Simulation summary

With DFT (PBEsol), we obtain for YScSe2 (R3m) a volume of 21 Å3/atom.

With DFT (PBEsol), we obtain for anti-K2NiF4-type K4OBr2 a volume of 31 Å3/atom. Experimentally, K4OBr2 (I4/mmm) has a volume of 31.25 Å³/atom (diffraction).

Calculations on Sc2Rh4ZnAgB (I4mm) with hybrid DFT (HSE06) yield a volume of 15 Å3/atom.

With DFT (r2SCAN), we obtain for SrLaVO4 (Cmcm) a volume of 13 Å3/atom.

With PET-MAD-S 1.6 (machine-learned potential), we obtain for Au3Cu2 (P-3m1) a volume of 16 Å3/atom.

With SOGGA, we obtain for NiPt3Ge2 (Pmc2_1) (remark: doubtful: it relaxed to a cell whose proportions differ from the given one's by over 8%) a volume of 14 Å3/atom.

With DFT (PBEsol), we obtain for Ta7Ni6 (R-3m) a volume of 14 Å3/atom.

Calculations on Cu2Bi2O2SSe (P4mm) with r2SCAN+D3(BJ) yield a volume of 16 Å3/atom.